Crystal	Space group	System	Theory	Remark	Result	measured
TlIn7S8	#160	-	r²SCAN+rVV10 with independent particles and HSE06's gap, where absorption reaches 1 per μm	-	E(α = 1 μm⁻¹) 1.51 eV	-
MoTeSe	#62	-	r²SCAN+rVV10	-	magnetic moment per atom 0.0 μ_B/atom	-
SiP4	R-3m	-	r2SCAN meta-GGA	-	current spin polarisation (positive for majority spin) 0.00 %; minimum plasma frequency over all directions 8.74 eV; highest Drude plasma frequency along any direction 9.07 eV; resistivity scaling figure of merit ρ_0 × λ 7.9 10⁻¹⁶ Ω m²; resistivity–mean free path product along the most favorable axis 7.5 10⁻¹⁶ Ω m²; highest ρλ among the transport axes 8.1 10⁻¹⁶ Ω m²	-
TiNbB4	#191	spin-orbit: if heavy	anisotropic Eliashberg theory in r²SCAN	-	T_c (anisotropic Eliashberg, r2SCAN, any SOC correction included) 0.1 K	-
Ba4Sr4PbFe4Hf2O16Br6	#115	-	r²SCAN+U	-	formation energy per atom -2.7 eV/atom	-
AgAuI2	#9	-	r2SCAN meta-GGA	-	magnetic moment per atom 0.0 μ_B/atom	-
SbSiTe3	R-3	-	HSE06 hybrid DFT	-	calculated minimum vertical gap between the valence and conduction bands 0.92 eV	band gap 0.6 eV (powder, optical absorption edge)
K2Cu3(SeO3)4	P-1	-	r²SCAN+U	the magnetic order is undecided	magnetic moment per atom 0.0 μ_B/atom	-